tetragonal Rb₂Li₂TiTe₄ in P4₂/mcm, no. 132, gap: HSE06, wavelength: 589, thickness: 500 by an independent-particle absorption spectrum (r²SCAN+rVV10, shifted to HSE06's gap) → computed optical absorption edge minus bandgap 0.45 eV, spread in the absorption edge across light polarizations 0.08 eV, absorption coefficient at 589 nm 0.12 per μm, theoretical maximum solar cell efficiency for a film 500 nm thick 13.8 %, refractive index at 589 nm 2.66, birefringence at 589 nm 0.013
Tl3TmU3O12 in R-3m by r2SCAN (remark: 4f levels left out) → computed bandgap 1.53 eV
orthorhombic lead aluminate in Ama2, no. 40 by r2SCAN → magnetization M 0.00 μB/atom
tetragonal Ta₂N₃ in P-4m2, no. 115 by PBEsol → formation energy per atom -1.23 eV per atom
rhombohedral KLi₅Sn₂ in R-3m, no. 166 by r2SCAN → magnetization M 0.00 μB/atom
trigonal NaLi₂Br₃ in P-3m1, no. 164 by r2SCAN → formation energy per atom -1.75 eV per atom
cubic Sc₃HgN in Pm-3m, no. 221 by r²SCAN+rVV10 → atomic volume 17.2 Å³ per atom
MgCu2-type BaPt₂ by PBE → calculated density 13.49 g cm⁻³, signed distance to the hull of all other phases (positive above) -117 meV atom⁻¹, E_coh per atom 5.09 eV per atom, DOS at the Fermi level 0.56 per eV per atom
rhombohedral calcium fluorosilicate in R-3, no. 148 by HSE06, on the structure from r²SCAN+rVV10, of the electrons alone, at long wavelengths → n (HSE06) 1.385, HSE06-calculated refractive-index anisotropy Δn 0.006
cubic MoSI in F-43m, no. 216 by HSE06 → computed bandgap 1.70 eV
orthorhombic BaAcAgO₃ in Pmmn, no. 59 by r2SCAN → computed Kane energy at the minimum direct band gap 0.29 eV
cubic Hg₄SbTe₃ in P-43m, no. 215 by PBEsol, at 300 K with vibrations → PBEsol volume at 300 K including vibrational effects 34.21 Å³ per atom
tetragonal GeMoO₄ in I4₁/a, no. 88 by r2SCAN → magnetization M 0.00 μB/atom
GeWO4 in C2/c by the Wannier-Mott model (on r²SCAN's masses and permittivity) → exciton binding energy in the hydrogenic Wannier model 0.354 eV, exciton Bohr radius (Wannier-Mott model) 4.3 Å
RbK3Nb3SbO12 in Cm by at 0 K, r²SCAN → maximum r_ij^S 109.08 pm/V, maximum clamped electro-optic figure of merit n³r 1222.2 pm/V, maximum clamped EO figure of merit n³r/ε_r (ε_r in the field direction) 9.91 pm/V
MgRhSb in F-43m by r²SCAN, from the optical spectrum → ω_p,intra 6.67 eV
trigonal Cu₂MgTe₂ in P-3m1, no. 164 by r²SCAN+rVV10 → magnetization M 0.00 μB/atom
Sc2Fe12P7 in Pm by r2SCAN → magnetization M 0.38 μB/atom
KGeTe in Cmcm, wavelength: 633, thickness: 10 by PBEsol, for the best-conducting or the mean polarisation → lowest plasmon energy (best-conducting or mean polarization) 11.16 eV
Li2HgSiTe4 in I-4 by r2SCAN → formation energy per atom -0.55 eV per atom
hexagonal Sc₂SnC in P6₃/mmc, no. 194 by r²SCAN+rVV10 → formation energy per atom -0.81 eV per atom
tetragonal MgIr₄Al₃ in P4/mmm, no. 123 by r2SCAN → atomic volume 13.7 Å³ per atom
tetragonal Rb₂HgSnSe₄ in I-42m, no. 121 by r2SCAN → ε_inf 5.41, lowest optical phonon frequency 36 cm^-1, ω_max(Γ) with LO–TO splitting 250 cm^-1, largest principal refractive index 2.62, mean Born effective charge Z* of tin 2.74 e
CuAuTe in F-43m, element: Te by a learned potential, harmonic, on a structure that the potential relaxed and DFT didn't → MLIP-predicted lowest ω_opt(Γ) (< 0 if imaginary) 69 cm^-1, highest Γ-point phonon frequency without LO-TO splitting (machine-learning potential) 152 cm^-1, phonon ω_min over cell-doubling q (ML potential, < 0 if imaginary) -21 cm^-1, frequency of the most unstable phonon mode with a machine-learned interatomic potential (negative, or 0 if all modes are stable) -21 cm^-1, phonon ω_max (MLIP) 176 cm^-1
tetragonal SbBO₄ in I-4, no. 82 by r2SCAN → magnetization M 0.00 μB/atom
cubic thorium diselenide in Fm-3m, no. 225 by r²SCAN, at 300 K with vibrations → equilibrium volume at 300 K (r2SCAN + phonons) 28.73 Å³ per atom; vs expt.: ThSe2 (Pnma): volume = 25.41 Å³/atom (diffraction)
NaTmHg2Tl4 in P4/mmm by r2SCAN → atomic volume 25.5 Å³ per atom
rhombohedral Ag₂PdBr₆ in R-3, no. 148 by r²SCAN+rVV10 → electric field gradient V_zz at the Br site 46.44 10²¹ V/m², EFG asymmetry parameter η at Br 0.28, NQR transition frequency ν(⁷⁹Br) 175.5 MHz, ⁷⁹Br nuclear quadrupole coupling constant 346.6 MHz
orthorhombic NaInS₂ in Pna2₁, no. 33 by r2SCAN → calculated density 3.11 g cm⁻³, E_coh per atom 3.42 eV per atom
SrNiF6 in R-3m by r²SCAN+U → compression modulus 67 GPa
rhombohedral Ba₂AsI in R-3m, no. 166 by r²SCAN+rVV10 → hole effective mass in the heaviest direction 8.14 m_0, VB1–VB2 splitting at the VBM 0.08 eV, minimum energy separation to the next conduction band for states near the CBM 1.83 eV, closest approach in energy of the top valence band to the next lower band around the VBM 0.00 eV
MnBe2 in P63/mmc by r2SCAN → formation energy per atom -0.23 eV per atom